DFT results

At the DFT-PBEsol level, ordered Si0.5Ge0.5(11-20) in P3m1 (slab thickness 3.9 Å, H-passivated) shows an ionization potential (IP) of 5.0 eV. At the TPSS level, ordered W0.5Mo0.5S2 in C2/m shows a computed smallest direct gap of 1.573 eV. Measurements on W0.5Mo0.5S2 (alloy, P63/mmc) find a smallest direct gap of 1.85 eV (photoluminescence). According to DFT-PBEsol, neutral antisite S on the Sn sublattice in ZrSnS4 in Pc (relative to the pure elements, supercell of 24 atoms) has a defect formation enthalpy ΔHf of 2.2 eV. According to PBEsol0, ordered Ba0.5Ca0.5Mo0.5W0.5O4 in I-4 (remark: doubtful: it includes the strain energy of another functional's geometry) has a mixing enthalpy with respect to I-4 BaCaW2O8 and I-4 BaCaMo2O8 of -1.501 meV/atom. At the HSE06+D3(BJ) level, zincblende silicon carbide(110) (slab thickness 12.3 Å, H-passivated) shows a conduction band minimum below the vacuum level of 3.0 eV. According to DFT-PBEsol, K5Sr2As3 in I4/mmm has a cell volume per atom of 35 Å3/atom. According to DFT-PBE, the (010) surface of NiSi in Pmmn (11.4 Å film) has a WF of 4.9 eV. As measured, NiSi (Pnma) has a work function of 4.82 eV. According to DFT (LDA), an ultrathin sheet of ordered GaTe0.5S0.5 (remark: doubtful) has an ionization potential (IP) of 5.3 eV. According to DFT-PBE, a neutral P-on-Au antisite in Sr2AgAuP2 in P-6m2 (24-atom cell, from the pure elements) has a defect formation enthalpy ΔHf of 1.3 eV. According to MACE-MPA-0 (machine-learned potential), ordered Mg0.25Cd0.25Zn0.5O(11-20) in P3m1 (t_film = 5.0 Å) has a specific surface energy of 0.9 J/m2. According to MACE-MPA-0 (machine-learned potential), the neutral N vacancy (site 2 of 6) in ordered Sc0.5In0.5N in Pmm2 (relative to the pure elements, supercell of 24 atoms) has a defect formation enthalpy ΔHf of 2.6 eV. At the DFT-PBEsol level, Cs2BrI in P4/mmm (remark: without LO-TO splitting) shows a maximum zone-center phonon frequency (no LO-TO splitting) of 79 cm^-1.